* Al2GaNP2 [P3m1], at 4.5 GPa: DFT (PBE) (remark: without LO-TO splitting) maximum zone-center phonon frequency (no LO-TO splitting) 693 cm^-1
* trigonal In2NOTi4 [P-3m1]: MACE-MPA-0 (machine-learned potential) (remark: without LO-TO splitting) maximum zone-center phonon frequency (no LO-TO splitting) 510 cm^-1
* rhombohedral indium sulphide [R-3m], +1.5% equibiaxial strain in (0001), other strain components zero: PET-OMat-S+D3(BJ) (machine-learned potential) (remark: without LO-TO splitting) maximum zone-center phonon frequency (no LO-TO splitting) 278 cm^-1 [lab value: unstrained In2S3 (beta, I41/amd): highest zone-centre phonon 368 cm⁻¹ (300 K, Raman)]
* tetragonal AuNi2 [I4/mmm]: DFT (PBEsol) (remark: without LO-TO splitting) maximum zone-center phonon frequency (no LO-TO splitting) 236 cm^-1